First-principles data

formula; space group; case; method; remark; V/N [A^3/atom]; measured
trigonal ordered Cs₁.₅K₀.₅Mo₀.₅W₀.₅O₄; P3m1, No. 156; -; GGA-PBEsol; -; 21.5; -
Ba2FeTaO6; Fm-3m; -; LDA+U; not the ground state; 12.9; -
orthorhombic PdRb₂SSe; Imm2, No. 44; -; r²SCAN; -; 28.0; -
rhombohedral Ba₂BiNbO₆; R3̄, No. 148; biaxial ε∥ = -1%, (0001) plane; MS1; -; 15.7; -
Al; Fm-3m; -; BEEF-vdW; -; 16.3; volume 16.60 Å³/atom (diffraction)
orthorhombic BePbSnTe₃; Imm2, No. 44; -; r²SCAN; doubtful: it relaxed to a cell whose proportions differ from the given one's by over 8%; 31.7; -
orthorhombic O₄SnSr₃; Amm2, No. 38; -; HSE; -; 17.1; -
tetragonal HgK₂Se₄Si; I4̄2m, No. 121; -; PET-MAD-S 1.6 (machine-learned potential); -; 27.5; -
orthorhombic Cu₂Pt; Cmcm, No. 63; -; HSE03; -; 13.1; -
RbLiH2I4; I222; -; optB88-vdW; -; 33.9; -
orthorhombic TaTi₂W₃; Cmmm, No. 65; -; vdW-DF-C09; -; 16.0; -
trigonal BaBrLuO₆; P312, No. 149; 6 GPa; GGA-PBEsol; -; 14.4; -
La2AuZnSi2; P-6m2; -; DFT-LDA; -; 21.8; -
monoclinic AgAl₄CuSi₂Sr₂; C2, No. 5; -; PET-OMat-S (machine-learned potential); -; 20.3; -
monoclinic Cu₂MgOSiTe₃; Cm, No. 8; -; r²SCAN; -; 22.5; -
monoclinic Ca₂InO₆Sb; C2/m, No. 12; biaxial ε∥ = +1.6%, (100) plane; GGA-PBEsol; -; 12.9; -
orthorhombic ordered Cs₀.₂₅Rb₀.₇₅Br₀.₇₅I₀.₂₅; Amm2, No. 38; -; AM05; -; 46.7; -
monoclinic Fe₂Nb₉Ru; C2/m, No. 12; -; HSE; -; 16.1; -
tetragonal AuZnZr; I4mm, No. 107; -; DFT-LDA; -; 16.9; -
orthorhombic BaHf₂O₆Pb; Imm2, No. 44; -; r²SCAN; -; 14.3; -
tetragonal AlCaGaS₄; P4/nbm, No. 125; -; HSE; -; 22.1; -
Al2InGaN4; Amm2; -; PET-MAD-S 1.6+D3(BJ) (machine-learned potential); -; 11.8; -
trigonal Cd₄Mg₂Se₅Te; P3m1, No. 156; -; HSE; -; 29.2; -
trigonal AgGa₂Pt₂; P3̄m1, No. 164; -; r²SCAN; -; 17.2; -
orthorhombic AcLuS₃; Cmcm, No. 63; -; GGA-PBEsol; -; 23.9; -
tetragonal TiV₃; P4/mmm, No. 123; -; r²SCAN; -; 14.1; -
tetragonal Ca₂OTe; P4/nmm, No. 129; -; GGA-PBEsol; -; 22.3; -
trigonal CdO₆SeSn; P312, No. 149; -; GGA-PBEsol; -; 12.2; -
SbOCl; P4/nmm; -; rev-vdW-DF2; -; 17.8; SbOCl (P21/c): volume 22.66 Å³/atom (diffraction)
orthorhombic C₃Pb₃Si₂; Fmm2, No. 42; -; GGA-PBEsol; -; 19.2; -
tetragonal GeSi₄Sn; I4̄m2, No. 119; biaxial ε∥ = -0.75%, (001) plane; GFN1-xTB (tight binding); -; 23.6; -
tetragonal CdS; P4₂/mnm, No. 136; ε_[110] = -3.6%, uniaxial; GGA-PBEsol; -; 25.6; unstrained CdS (F-43m): volume 24.81 Å³/atom (diffraction)